With LDA, we obtain for TiZrO₄ [I4̄m2, tetragonal] (remark: doubtful: it includes the strain energy of another functional's geometry) a formation energy of -3.5 eV per atom. Experimentally, TiZrO4 (Pbcn) has a formation enthalpy of -2024.1 kJ/mol (298 K).
Calculations on VTi₂Zr₂N₅ [Imm2, orthorhombic] with SevenNet-l3i5 (machine-learned potential) yield a formation energy of -1.5 eV per atom.
Calculations on PtTiSi₂ [Pmn2₁, orthorhombic] with RPBE (remark: doubtful: it includes the strain energy of another functional's geometry) yield a formation energy of -0.5 eV per atom.
With MACE-MPA-0 (machine-learned potential), we obtain for ZnCl₂ [Pna2₁, orthorhombic] a formation energy of -1.3 eV per atom. Measurements on it find a formation enthalpy of -415.1 kJ/mol, or -1.434 eV per atom (at 298 K).
Calculations on a sheet of NbWTeS3 with MACE-MPA-0 (machine-learned potential) yield a formation energy of -0.7 eV per atom.
Calculations on Ba4Nb2O9 [P63/m] with PBE (remark: doubtful: it includes the strain energy of another functional's geometry) yield a formation energy of -3.1 eV per atom.
Calculations on In₂Sc₃N₅ [Immm, orthorhombic] with LDA yield a formation energy of -1.4 eV per atom.
With PBEsol, we obtain for Cr₆Ti₂CN₃ [C2, monoclinic] a formation energy of -0.6 eV per atom.
Calculations on HfSnSe4 [P2/m] with PBE+D3(BJ) yield a formation energy of -0.8 eV per atom.
Calculations on an isolated sheet of GeBiSbTe₄ [R3m, rhombohedral] (1 layer) with r2SCAN+rVV10 (remark: doubtful: it includes the strain energy of another functional's geometry) yield a formation energy of -0.1 eV per atom.
Calculations on Ta2VC3 [I4/mmm] with PBEsol yield a formation energy of -0.6 eV per atom.
Calculations on Hf₂Se₃S [P3̄m1, trigonal] with rev-vdW-DF2 yield a formation energy of -1.5 eV per atom.
With PET-OMat-S+D3(BJ) (machine-learned potential), we obtain for In₃PAs₂ [P3m1, trigonal] a formation energy of -0.2 eV per atom.
Calculations on LaNiGa2 [Cmmm] with PET-OMat-S (machine-learned potential) yield a formation energy of -0.6 eV per atom.
Calculations on Sc₅N₄P [I4/m, tetragonal] with PBEsol (remark: doubtful: it includes the strain energy of another functional's geometry) yield a formation energy of -1.8 eV per atom.
With SevenNet-l3i5 (machine-learned potential), we obtain for GaSrSiH [P3m1, trigonal] a formation energy of -0.4 eV per atom.
Calculations on an isolated sheet of Bi₄S₃Se₃ [Pm, monoclinic] (1 layer) with rVV10 yield a formation energy of -0.3 eV per atom.
Calculations on WHfO₄ [Pc, monoclinic] with PBEsol (remark: doubtful: it includes the strain energy of another functional's geometry) yield a formation energy of -2.6 eV per atom.
With PBEsol, we obtain for Sc4InGa [P-6m2] (remark: doubtful: it includes the strain energy of another functional's geometry) a formation energy of -0.5 eV per atom.
With LDA, we obtain for SnGeSi₁₀ [Cm, monoclinic] a formation energy of 0.0 eV per atom.
With LAK, we obtain for NbSi3C4 [P3m1] a formation energy of -0.1 eV per atom.
Calculations on Sn₂CuAu [P6̄m2, hexagonal] with r2SCAN (remark: doubtful: it includes the strain energy of another functional's geometry) yield a formation energy of -0.1 eV per atom.
With PBEsol, we obtain for Pt₃PdS₃Te [Pm, monoclinic] a formation energy of -0.3 eV per atom.
Calculations on SnGeBi₂Sb₂Te₈ [C2/m, monoclinic] with PET-MAD-S 1.6 (machine-learned potential) yield a formation energy of 0.0 eV per atom.
Calculations on Ga2AlP2As [Imm2] with PET-OMat-S (machine-learned potential) yield a formation energy of -0.4 eV per atom.
Calculations on Ti₂SiGe [C2/m, monoclinic] with PET-MAD-S 1.6 (machine-learned potential) yield a formation energy of -0.5 eV per atom.
With PBE+D3(BJ), we obtain for InGaSeTe [P3m1] a formation energy of -0.4 eV per atom.
With PBE+D4, we obtain for Cd₁₀SeSTe₈ [Pm, monoclinic] a formation energy of -0.4 eV per atom.
Calculations on B₂TaNbO₈ [I4̄m2, tetragonal] with PBE yield a formation energy of -2.7 eV per atom.
With WC, we obtain for a sheet of Cr2Si2TeS5 (remark: not the ground state; doubtful: it includes the strain energy of another functional's geometry) a formation energy of -0.5 eV per atom.
With r2SCAN, we obtain for rhombohedral GaLaO₃ (remark: doubtful: it includes the strain energy of another functional's geometry) a formation energy of -3.0 eV per atom.
Calculations on Al₂GaN₂As [I4̄m2, tetragonal] with LDA yield a formation energy of -0.7 eV per atom.